Simulation summary

HfZrMo2 (space group P4/mmm) by GGA-PBEsol => V/N 17.8 Å³/atom
Cd6SeTe5 (space group R3) by DD-PBE0 => computed Eg (direct) 1.371 eV
orthorhombic Al₄IrTi (space group Cmmm) by r²SCAN+SOC => electronic density of states near the Fermi level (within about 0.2 eV) 0.613 states/eV per atom
tetragonal As₂Ga₄NSb (space group I4̄) by r²SCAN => E_f -0.25 eV per atom
rhombohedral BaPdZn₂ (space group R3̄m), same cell size and shape as BaCuZn₂ by LDA => electronic density of states near the Fermi level (within about 0.2 eV) 0.615 states/eV per atom, average vF 4.934 10⁵ m/s
rhombohedral S₂SnZn (space group R3m) by r²SCAN+rVV10 => E_f -0.60 eV per atom
tetragonal Ba₂HfS₂Se₂ (space group I4/mmm), +2.4% isotropic strain within the (001) plane by GGA-PBEsol => V/N 28.8 Å³/atom
Nb3WAl2 (space group P4/mmm) by r²SCAN-L => V/N 16.8 Å³/atom
triclinic Al₃As₈Ca₆Ga (space group P1) by HSE (remark: doubtful: it includes the strain energy of another functional's geometry) => mixing energy relative to Ca₃Al₂As₄ and Ca₃Ga₂As₄ in the C2/c structure 0.017 meV atom⁻¹
tetragonal LiPtZn (space group I4mm) by r²SCAN => V/N 13.3 Å³/atom
SnGe3Si6 (space group R3m), +2.4% biaxial strain in the (0001) plane by GGA-PBEsol (remark: without LO-TO splitting) => ω_max(Γ) 461 1/cm
orthorhombic Ca₂CoN₂Ni (space group Pmmm) by HSE => electronic density of states near the Fermi level (within about 0.4 eV) 0.329 states/eV per atom
orthorhombic CaCdCu₄O₆ (space group Pmm2) by r²SCAN => electronic density of states near the Fermi level (within about 0.4 eV) 0.282 states/eV per atom
tetragonal lead diselenide (space group I4/mcm) by M08-SO => computed Eg 2.08 eV
monoclinic BrCl₃KNa₂Tl (space group Pm), +3% isotropic strain within the (001) plane by r²SCAN+rVV10 => computed Eg (direct) 4.216 eV
tetragonal SiTiV (space group P4/nmm) by MACE-MPA-0 (machine-learned potential) => lowest q = 0 optical phonon frequency ν_opt (minus sign if imaginary) 152.9 1/cm
HgAl2SeTe3 (space group P1) by LDA (remark: doubtful: it includes the strain energy of another functional's geometry) => E_f -0.42 eV per atom
KN3 (space group P4/mmm) by HSE06+BSE => electron–hole binding energy of the lowest direct excitonic state 2.934 eV
Ba2MgMoO6 (space group Fm-3m) by DD-r²SCANH => computed Eg (direct) 4.246 eV [experiment: band gap = 2.7 eV (powder, diffuse reflectance)]
tetragonal IrPt₁₀Rh (space group I4/mmm) by r²SCAN (remark: without LO-TO splitting) => ω_max(Γ) 203 1/cm
orthorhombic AlS₄W (space group Cmmm), [100]–[001] shear strain: +3.6% by GGA-PBEsol => lowest q = 0 optical phonon frequency ν_opt (minus sign if imaginary) -137.3 1/cm
tetragonal Ti₃W₅ (space group I4̄m2) by r²SCAN => ab-plane electron-phonon resistivity at 300 K 19.39 uOhm cm, phonon-limited resistivity along the c axis at 300 K 45.62 uOhm cm, electron-phonon coupling parameter 0.590, electron MFP at 300 K 3.794 nm
rhombohedral Pb₇S₂SeTe₄ (space group R3m) by GGA-PBEsol => Debye temperature from elastic wave velocities 197.3 K
orthorhombic GePt₃Si₂Zr₃ (space group Imm2) by GGA-PBEsol => low-frequency dielectric constant 20.4